According to PBE, monoclinic ScInAl₄N₆ in #8 (+3% biaxial strain in the (001) plane, other dimensions held) has a strain energy of 26.55 meV/atom and a mean in-plane stress σ∥ (positive = tensile) of 11.27 GPa. At the r²SCAN level, 19H-SiC in #156 (-0.5% biaxial strain in the (10-10) plane) shows a computed smallest direct gap of 3.520 eV. In experiments on unstrained SiC (cubic, F-43m), the smallest direct gap is 6.0 eV (300 K). According to PBE, low cristobalite (SiO₂) has a Voigt–Reuss–Hill shear modulus of 41.27 GPa, an E_Hill of 64.15 GPa, a relative energy E_rel (reference: P3221 structure) of -7.69 meV/atom, a longitudinal acoustic velocity (polycrystalline average) of 5.679 km/s and a polycrystalline transverse sound velocity of 4.366 km/s. Experiment gives it a shear modulus of 39.1 GPa (α-cristobalite, 298 K, Voigt-Reuss-Hill average) and a Young's modulus of 65 GPa (low cristobalite, 296 K). Experiment gives SiO2 (amorphous, fused quartz) a longitudinal speed of sound of 5.96 km/s. Experiment gives SiO2 (α-quartz, P3121) a transverse speed of sound of 3.94 km/s. According to PET-OMat-S (machine-learned potential), rhombohedral ordered Sn₁.₅Ge₁.₅N₄ in #146 has a bulk modulus B0 of 123 GPa. According to LDA, orthorhombic ordered Mg₀.₂₅Zn₀.₇₅O in #38 (+1.5% uniaxial strain along [001]) has a strain energy of 0.951 meV/atom and a σ_uniaxial (tensile > 0) of 1.685 GPa. According to HSE06, monoclinic ordered AlSe₀.₈₇₅S₀.₁₂₅ in #8 has a computed bandgap of 1.86 eV. At the PBEsol level, cubic PtCdSi in #216 shows a mean atomic volume of 18.5 Å³/atom. According to PBEsol, rhombohedral AgCu₃O₂ in #166 (at 4 GPa) (remark: doubtful) has an εs of 11.6. According to WC, orthorhombic ordered Al₀.₅In₀.₅BSb₂ in #16 has a density of states within about 0.2 eV of the Fermi energy of 0.384 states/eV per atom. At the PBEsol level, TaGaP in P-62m shows a density of states within about 0.2 eV of the Fermi energy of 0.458 states/eV per atom. At the r2SCAN+rVV10 level, W4S7Se in P3m1 (+1.6% biaxial strain in the (0001) plane) shows a strain energy of 8.599 meV/atom and a mean in-plane stress σ∥ (positive = tensile) of 4.562 GPa. According to GFN1-xTB (tight binding), SiGe in P-6m2 (-1% uniaxial strain along [11-20]) has a strain energy of 0.797 meV/atom and a σ_uniaxial (tensile > 0) of -1.123 GPa. According to PBE, tetragonal ordered InAs₀.₅Sb₀.₅ in #115 (remark: doubtful) has a stiffness matrix element C44 of 27.71 GPa, an isotropic Poisson ratio (VRH) of 0.289, a Vickers hardness HV from an empirical formula of 3.190 GPa, a longitudinal acoustic velocity (polycrystalline average) of 3.624 km/s, a polycrystalline transverse sound velocity of 1.975 km/s and a θD from the mean sound velocity of 205.1 K. At the PBE level, trigonal YScInN₃ in #156 (-3% biaxial strain in the (0001) plane) shows a strain energy of 30.43 meV/atom and a mean in-plane stress σ∥ (positive = tensile) of -13.02 GPa. According to LDA, In2PAs in Cm has a mean atomic volume of 26.2 Å³/atom. At the PBEsol level, cubic TiSi₅N₈ in #216 shows a bulk modulus B0 of 286 GPa. According to PBE+D3(BJ), trigonal ordered W₀.₅Mo₀.₅S₀.₅Se₁.₅ in #156 has a unit-cell parameter a of 3.245 Å, a unit-cell edge length c of 12.60 Å, a ρ of 7.930 g/cc and a nearest-neighbor distance averaged over all atoms of 2.490 Å. At the HSE06 level, AlSb in F-43m (-1% uniaxial strain along [111]) (remark: doubtful: the k-points may have missed a band edge, or a crossing of bands) shows a computed bandgap of 1.67 eV. As measured, unstrained AlSb (F-43m) has a band gap of 1.65 eV (300 K). According to PBE+D3(BJ), monoclinic SnPtS₂Se₂ in #6 (remark: doubtful) has an average high-frequency dielectric constant of 16.74 and a long-wavelength index of refraction (isotropic average) of 4.092. According to PBE, orthorhombic V₂TiMoO₈ in #65 has a mean atomic volume of 10.6 Å³/atom. At the r²SCAN level, tetragonal HfNbCN in #123 (remark: without LO-TO splitting) shows a top zone-centre optical mode of 568 1/cm. At the PBE level, rhombohedral TiMoC₂ in #166 (at 9 GPa) shows a unit-cell parameter a of 3.030 Å, a unit-cell edge length c of 15.00 Å, a ρ of 7.011 g/cc, a nearest-neighbor distance averaged over all atoms of 2.144 Å and an average nearest-neighbor distance at the 6-coordinate Ti site of 2.138 Å. According to PBEsol, monoclinic PbCdS₂O₆ in #6 has a computed smallest direct gap of 3.188 eV. According to PET-OMat-S (machine-learned potential), hexagonal Co₄ZnPb in #187 has a mean atomic volume of 13.6 Å³/atom. According to PBE, tetragonal La₂VCrO₆ in #123 has a computed bandgap of 0.00 eV. At the PBEsol level, Ag (remark: doubtful) shows a nearest-neighbor distance averaged over all atoms of 2.866 Å and an average nearest-neighbor distance at the 12-coordinate Ag site of 2.866 Å. At the rigid-ion Morse (force field) level, orthorhombic ordered Sn₀.₇₅Ge₀.₂₅O₂ in #25 shows a total-energy difference E − E(ordered Immm) of 4.737 meV/atom. At the r²SCAN level, rhombohedral ordered In₀.₈Al₀.₂As in #160 shows an effective mass of electrons of 0.03 m_e. According to LDA+SOC, hexagonal WS₂ in #194 has a mean atomic volume of 17.1 Å³/atom. In the lab, it shows a volume of 17.68 Å³/atom (diffraction). According to r²SCAN, PdCu5Sn2 in Pm (+0.5% uniaxial strain along [100]) has a mean atomic volume of 14.4 Å³/atom. At the PBE+U level, monoclinic Rb₂Ti₃CrO₉ in #12 shows a magnetic moment of 0.00 μB per atom. At the PBE level, orthorhombic Cd₄PTe₂Br in #25 (+2.4% uniaxial strain along [100], other dimensions held) shows a nearest-neighbor distance averaged over all atoms of 2.671 Å, a shortest Te–neighbor distance in the first coordination shell of 2.787 Å and a largest Te–ligand distance in the first coordination shell of 2.994 Å.